Computed values

TlAsS2 [P21/c] | OFR2 | volume 26 Å³ per atom; vs experiment: volume = 25.61 Å³/atom (diffraction)
InSb2Se4Br [C2/m] | SCAN | formation energy -0.4 eV per atom
Ag7AsS6 [P213] | HSEsol | calculated band gap 1.5 eV
rhombohedral BiFeO3 | HSEsol | elastic constant C33 161 GPa | elastic constant C44 38.0 GPa | elastic constant C66 57.3 GPa; vs experiment: C44 = 40 GPa (by acoustic pump-probe spectroscopy, on a single crystal)
rock salt HfC | RPBE | volume 13 Å³ per atom
cubic BaTiO3 [Pm-3m] | DFT (PBEsol) | lattice constant a 3.971 Å; vs experiment: a = 4.01 Å (cubic perovskite, just above 120 C)
rock-salt NbC [Fm-3m] | BLYP | isotropic shear modulus 186 GPa | isotropic Young's modulus 455 GPa | isotropic Poisson's ratio 0.223 | elastic constant C11 578 GPa | elastic constant C12 122 GPa | elastic constant C13 122 GPa; vs experiment: shear modulus = 200 GPa (cubic, 293 K), Young's modulus = 580 GPa, Poisson's ratio = 0.22 (cubic, 293 K), C11 = 620 GPa (rock salt, single crystal), C12 = 200 GPa (rock salt, single crystal)
orthorhombic PbCl2 | B3LYP | formation energy -1.3 eV per atom; vs experiment: formation enthalpy = -359 kJ/mol (standard enthalpy quoted from a thermochemical table)